DFT results

HSE06+D3(BJ) gives CdHgS2 (C2) a theoretical band gap of 1.7 eV.

MGGAC gives Si2GeSn (P3m1, trigonal) a theoretical band gap of 0.3 eV.

In experiments on ZrS2 (1T octahedral layered, P-3m1), the band gap is 1.68 eV. DFT-PBEsol gives ZrS2 (P21/c) a theoretical band gap of 0.5 eV.

DFT-PBEsol gives YZrFeAl3 (R3m) a theoretical band gap of 0.0 eV.

HISS gives AlRhPt2 (P4/mmm, tetragonal) a theoretical band gap of 0.0 eV.

DFT-HSE06 predicts that In6AgPt (P-6m2, hexagonal) has a theoretical band gap of 0.0 eV.

Measurements on Cd2Cu2Ba2S5 (C2/m) find a band gap of 2.21 eV (UV-vis diffuse reflectance). DD-RSH-CAM+SOC gives Cd2Cu2Ba2S5 (C2/m, monoclinic) a theoretical band gap of 2.7 eV.

In experiments on unstrained TaAl3 (I4/mmm), the band gap is 0 eV (metallic, no gap). DFT-HSE06 gives D022 tantalum trialuminide (under biaxial strain of +1% in the (001) plane) a theoretical band gap of 0.0 eV.